{"compound": "ilmenite MgTiO₃", "system": "(0001) surface plane, 18.5 Å slab", "method": "PBE", "ionization energy [eV]": 5.88}
{"compound": "rutile GeO₂", "system": "neutral oxygen vacancy (VO), 24-atom host supercell, Ge-rich regime", "method": "TPSS", "remark": "doubtful: it includes the strain energy of another functional's geometry", "formation energy [eV]": 2.00}
{"compound": "3R-MoS2", "space_group": "R3m", "system": "sheet, 3 layers", "experiment": "MoS2 (2H monolayer, P63/mmc): ionisation energy 6.02 eV (monolayer, UPS)", "method": "r2SCAN", "remark": "doubtful", "ionization energy [eV]": 5.52}
{"compound": "delta′-NbN", "space_group": "P6₃/mmc", "experiment": "NbN (ε, hexagonal, P63/mmc): formation enthalpy -234 kJ/mol", "method": "PBE", "remark": "doubtful: it includes the strain energy of another functional's geometry", "formation energy [eV per atom]": -1.32}
{"compound": "Th₂CoN₃", "space_group": "Immm", "system": "(1 0 0) surface plane, 5.3 Å slab", "method": "PBEsol", "mean distance to the nearest neighbour [Å]": 2.063, "distance between the film's outermost nuclei [Å]": 3.396, "shortest distance between two atoms [Å]": 1.875}
{"compound": "CrB₄", "space_group": "Pnnm", "method": "r2SCAN", "remark": "doubtful: it includes the strain energy of another functional's geometry", "formation energy [eV per atom]": -0.26}
{"compound": "GaAl₂As₃", "space_group": "Immm", "system": "(0 0 1) surface plane, 16.8 Å slab", "method": "LDA", "density of states within about 0.2 eV of the Fermi level [states/eV per atom]": 0.488}
{"compound": "HfTaN₂", "space_group": "P6̄m2", "system": "(112̄0) surface plane, 6.1 Å slab", "method": "PET-OMat-S (machine-learned potential)", "surface energy [J/m²]": 2.04}
{"compound": "TaNbWSe₄S₂", "space_group": "Cm", "system": "nanosheet, 1-layer slab", "method": "LDA", "remark": "doubtful: it includes the strain energy of another functional's geometry", "formation energy [eV per atom]": -0.85}
{"compound": "Pt₃ZnS₅O", "space_group": "Amm2", "method": "WC", "remark": "doubtful: it includes the strain energy of another functional's geometry", "formation energy [eV per atom]": -0.49}
{"compound": "Ge₃Si₃N₈", "space_group": "Cc", "system": "antimony on the germanium site (SbGe) (site 1 of 3), substitution level 1/6", "method": "r2SCAN", "remark": "doubtful: it includes the strain energy of another functional's geometry", "substitution energy [eV]": 3.64}
{"compound": "BN", "space_group": "P6̄m2", "system": "nanosheet, 1-layer slab", "experiment": "BN (cubic, F-43m): electron affinity -0.3 eV", "method": "HSE03", "electron affinity [eV]": 1.02}